First-principles data

Calculations on Cs2H2Te in C2/c ((010) plane strained biaxially by -1%) with r2SCAN yield a strain energy of 0.410 meV per atom and an average in-plane stress (tensile positive) of -0.181 GPa. With rev-vdW-DF2, we obtain for Np4O4IBr3 in I4mm a cell volume per atom of 21.3 Å³ per atom. With r2SCAN, we obtain for Mg2MnPN4 in Fmm2 a transverse elastic wave velocity in the polycrystal of 4.928 km s⁻¹ and a θ_D^el of 732.5 K. With HSE06, we obtain for rock salt yttrium mononitride (-1.5% biaxial (111) strain at constant perpendicular cell length) a mean nearest-neighbour distance of 2.416 Å, a distance from yttrium to the closest atom in its first coordination shell of 2.416 Å and a longest Y–X distance (X = first-shell neighbor) of 2.416 Å. With HSE06, we obtain for Li3NbO4 in I4/mmm a cell volume per atom of 8.9 Å³ per atom. When Li3NbO4 (C2/m) is measured, the volume is 9.48 Å³/atom (300 K, diffraction). Calculations on CoAu5In2Bi2 in P3m1 (P = 1 GPa) with PBEsol+DMFT yield a calculated E_gap of 0.00 eV. Calculations on AuPd5 in C2/m (P = 16 GPa) with HSE06 yield a density of states within about 0.2 eV of the Fermi energy of 1.101 states/eV per atom. Calculations on Ti3Co5Al2 in P4/mmm with PBEsol+DMFT yield a maximum long-time d-shell magnetic moment in the paramagnetic phase of 0.536 μ_B, a largest unscreened (instantaneous) d-shell local moment of 1.605 μ_B and a mass enhancement m*/m of 1.598. Calculations on Ba2FeTaO6 (barium iron tantalate) in P4/mmm ((001) plane strained biaxially by -0.8%) with PET-OMat-S (machine-learned potential) (remark: not the ground state) yield a strain energy of 1.720 meV per atom and an average in-plane stress (tensile positive) of -2.518 GPa. With PBEsol, we obtain for ordered In0.2Ga0.8Sb in Cm a cell volume per atom of 29.7 Å³ per atom. Calculations on Rh4CuZnGa2 in P4/mmm with rMS-RPBEl yield a cell volume per atom of 13.3 Å³ per atom. Calculations on LaAuO3 in Pm-3m with vdW-DF-cx yield a bulk elastic modulus of 164 GPa. With LAK, we obtain for InAl2N2As in P3m1 (remark: doubtful) a R(589 nm) of 48.02 % and a refractive index n (λ = 589 nm) of 1.608. With SevenNet-0 (machine-learned potential), we obtain for MoNbRu4Co2 in Pmm2 a heat of formation of -0.04 eV atom⁻¹. Calculations on ilmenite-type nickel titanium oxide (uniaxial strain ∥ [0001]: +2%) with MACE-MPA-0 (machine-learned potential) yield a cell volume per atom of 10.6 Å³ per atom. As measured, unstrained NiTiO3 (R-3) has a volume of 10.11 Å³/atom (diffraction). With r²SCAN+rVV10, we obtain for Sb3S2 in I4/mmm a heat of formation of 0.16 eV atom⁻¹. With PET-OMat-S (machine-learned potential), we obtain for Li4OBr2 in I4/mmm (+1% biaxial strain in the (110) plane) a cell volume per atom of 15.6 Å³ per atom. Calculations on C38H22 in P21/c (at 2 GPa) with TASK (remark: doubtful) yield an electron band mass of 3.03 m_e. Calculations on Fe4IrPd3 in P4/mmm with r2SCAN yield a calculated density of 11.12 g/cm³, a mean nearest-neighbour distance of 2.654 Å, a lattice constant a of 2.742 Å, a unit-cell edge length c of 14.59 Å and an average of the 12 shortest interatomic distances from the Ir site of 2.661 Å. Calculations on SrSnO3 (strontium tin oxide) in Imma (P = 10 GPa) with HSE06 yield a calculated E_gap of 4.18 eV. In the lab, SrSnO3 (Pnma) at ambient pressure shows a band gap of 4.16 eV. Calculations on CrRh2Te4 in C2/m with r2SCAN (remark: doubtful: it includes the strain energy of another functional's geometry) yield a heat of formation of -0.41 eV atom⁻¹. Calculations on ordered GaSe0.75S0.25 in P63mc (+2.4% [1-100] uniaxial strain, lateral dimensions fixed) with r2SCAN yield a directional harmonic mean hole mass ⟨1/m_h*⟩⁻¹ of 0.357 m_e. Calculations on δ-gallium(II) selenide in P63mc (uniaxial strain ∥ [1-100]: -2.4%) with rev-vdW-DF2 yield a calculated minimum vertical band gap of 0.879 eV. Measurements on GaSe (P63mc) find a band gap of 2.3 eV (film, 3 layers, 77 K, scanning tunnelling spectroscopy). With mBEEF, we obtain for SbGaO3 in Pm-3m a cell volume per atom of 11.2 Å³ per atom.